Calculated properties

Formula	Space group	Theory	Remark	Result	measured
ZnBeSe$_{2}$	#31	HSEsol	-	computed direct gap E$_{g}$^dir 3.10 eV; computed E$_{g}$ (with SOC) 3.02 eV; mass density 4.97 g/cm^3; decomposition energy (negative if stable) 31 meV per atom	-
Nb$_{2}$Mo$_{3}$S$_{8}$Cl$_{2}$	#160	HSE06+D3	-	computed direct gap E$_{g}$^dir 1.22 eV; mass density 5.16 g/cm^3	-
RbK2Li3Cu3(PO4)3	No. 1	HSE06 hybrid DFT	-	computed direct gap E$_{g}$^dir 4.60 eV; computed E$_{g}$ (with SOC) 4.43 eV; mass density 3.38 g/cm^3; decomposition energy (negative if stable) 91 meV per atom	-
SrCuScS3	Cmcm	HSE06 hybrid DFT	-	computed direct gap E$_{g}$^dir 2.16 eV; computed E$_{g}$ (with SOC) 1.92 eV; mass density 4.03 g/cm^3; decomposition energy (negative if stable) -38 meV per atom	band gap 2.24 eV (powder, diffuse reflectance)
La$_{5}$AgS$_{8}$	#82	HSE06 hybrid DFT	-	computed direct gap E$_{g}$^dir 2.78 eV	-
NbIO$_{6}$	#148	HSE06 hybrid DFT	-	computed direct gap E$_{g}$^dir 3.48 eV; mass density 5.20 g/cm^3; decomposition energy (negative if stable) 64 meV per atom	-
Cu3SbS3	P21/c	HSE06 hybrid DFT	-	computed direct gap E$_{g}$^dir 1.88 eV	Cu3SbS3 (I-43m): band gap 1.0 eV (approximate)
HoHI$_{2}$	#194	HSE06 hybrid DFT	4f levels left out	computed direct gap E$_{g}$^dir 3.97 eV; computed E$_{g}$ (with SOC) 3.49 eV	-
LaTiNbO$_{6}$	#19	HSE06 hybrid DFT	-	computed direct gap E$_{g}$^dir 4.52 eV	-
B$_{7}$AsP$_{6}$	#146	HSE06 hybrid DFT	-	computed direct gap E$_{g}$^dir 2.98 eV; computed E$_{g}$ (with SOC) 1.92 eV	-
Cd2InSbO6	R3	HSE06 hybrid DFT	-	computed direct gap E$_{g}$^dir 2.68 eV	-
KCu3S2	Fd-3m	HSE06 hybrid DFT	-	computed direct gap E$_{g}$^dir 2.60 eV	KCu3S2 (C2/m): band gap 1.46 eV (powder, UV-vis absorption)